DFT results

When the (100) face of Mg2ZnO3 [P4/nmm] (9.0 Å thick film) is calculated with MS1, the electron affinity (EA) is 3.2 eV.
We ran DFT (r2SCAN) on Te substituting for Cl (Te_Cl) in a sheet of ScOCl (site fraction 1/8) and found that its energy of substitution is 3.4 eV.
When ZnVO3 [Cmcm] is calculated with PET-OMat-S (machine-learned potential) (remark: without LO-TO splitting), the highest-frequency Γ mode without LO–TO splitting is 936 cm^-1.
We ran DFT-LDA on P substituting for S (P_S) in CdHgC4N4S4 [I-4] (12.5% P-doped) and found that its calculated maximum gap around the Fermi energy is 1.622 eV and its calculated HOMO-LUMO energy gap ΔE_HL is 0.433 eV. When undoped CdHgC4N4S4 (I-4) is measured, the band gap is 3.27 eV.
We ran hybrid DFT (HSE06) on the (010) face of Ta5Pt [Cmmm] (20.2 Å thick film) and found that its work function Φ is 4.7 eV.
When the (010) surface of TiNbRu3Al [Amm2] (4.3 Å film) is calculated with PET-MAD-S 1.6 (machine-learned potential), the surface energy is 2.6 J/m2.
We ran SG4 on a neutral vacant Se site (Va_Se) in ordered SnSe0.25Te0.75 [Cmmm] (32 atoms per supercell, pure elements as reference) and found that its defect formation energy is 2.2 eV.
When Zn4SSePoTe [I-4] is calculated with PET-MAD-S 1.6 (machine-learned potential), the bulk modulus is 54 GPa.